| crystal | symmetry | case | lab value | functional | remark | result |
|---|---|---|---|---|---|---|
| Cs4TiSnCl12 | #123 | under 1 GPa pressure | - | PBEsol | - | a-axis length 7.099 Å; cell parameter along the c axis 10.01 Å; ρ 3.698 g/cm3; average nearest-neighbor distance ⟨dNN⟩ 2.643 Å; shortest Cs–X distance (X in the first shell) 3.530 Å; largest Cs–ligand distance in the first coordination shell 3.564 Å |
| Sn7Si5 | #156 | +1.2% uniaxial deformation along [11-20] | - | PBEsol | - | mean atomic volume 28 Å3/atom |
| VMoO5 | #38 | - | - | PBEsol | - | magnetic moment per atom 0.1 μB/atom |
| ordered AlAs0.5Sb0.5 | #115 | +1% uniaxial deformation along [110] | - | PBE | - | min. optical phonon freq. at Γ (imag. as negative) 80.83 cm⁻¹ |
| B2 CoAl | Pm-3m | - | - | r²SCAN | doubtful: it includes the strain energy of another functional's geometry | total-energy difference E − E_P2/m -185.8 meV per atom |
| SnGe7Te8 | Cm | - | - | LDA | - | theoretical lowest direct band-gap energy E_dir 0.536 eV |
| δ′-LiAl3 | #221 | under +6.75% shear between [001] and [110] | - | CHGNet 0.3.0 (machine-learned potential) | - | min. optical phonon freq. at Γ (imag. as negative) 90.33 cm⁻¹ |
| CoAsO3 | #161 | - | - | PBEsol | - | a-axis length 5.239 Å; cell parameter along the c axis 13.06 Å; ρ 5.836 g/cm3; average nearest-neighbor distance ⟨dNN⟩ 1.902 Å |
| CuAlNBr | #24 | - | - | PBE | - | electron band mass 0.29 m_0 |
| LuGa2AlO6 | Cm | - | - | SevenNet-l3i5 (machine-learned potential) | - | min. optical phonon freq. at Γ (imag. as negative) 76.33 cm⁻¹ |
| NaV3O8 | #11 | - | b = 3.61, c = 7.345 Å (powder X-ray diffraction, on the paper's own axes) | PBE+U | - | a-axis length 7.453 Å; unit-cell edge length b 3.644 Å; cell parameter along the c axis 12.30 Å; conventional unit-cell parameter β 107.4 deg |
| GeS | - | free-standing 2D crystal | - | LDA | doubtful: it relaxed to a cell whose proportions differ from the given one's by over 8% | direction-averaged hole mass mh (harmonic mean) 0.222 m_0 |
| W6AlSiC4 | #187 | - | - | PBE | - | average DOS within approximately ±0.4 eV of the Fermi level 0.604 states/eV per atom |
| ordered Sn0.5Ge0.5 | #51 | +1.6% uniaxial deformation along [100] | - | GFN1-xTB (tight binding) | - | elastic strain energy 1.127 meV per atom; uniaxial tensile stress (negative in compression) 0.567 GPa |
| ZnSiPAs | I212121 | - | - | PBE | - | direction-averaged hole mass mh (harmonic mean) 0.211 m_0 |
| CdCl2-type NiCl2 | - | - | ordered moment 2.11 μB (for Ni) | TASK | - | highest spin moment of any atom 1.631 Bohr magnetons |